Simulation summary

Within HSEsol, skippenite (Bi2Se2Te) (+3.6% uniaxial strain along [0001]) is found to have a calculated E_gap of 1.43 eV. When unstrained Bi2Se2Te (alloy, R-3m) is measured, the band gap is 0.25 eV (ARPES at 10-80 K).
Within DFT-r2SCAN, ordered Sn0.5Ge0.5 (C2/m, No. 12) (+0.8% biaxial strain in the (001) plane) is found to have a length of lattice vector a of 14.42 Å, a lattice parameter b of 4.369 Å, a lattice parameter c of 7.485 Å, a mass density of 5.475 g/cm3, a nearest-neighbor distance averaged over all atoms of 2.571 Å and a d_min(Sn–first shell) of 2.663 Å.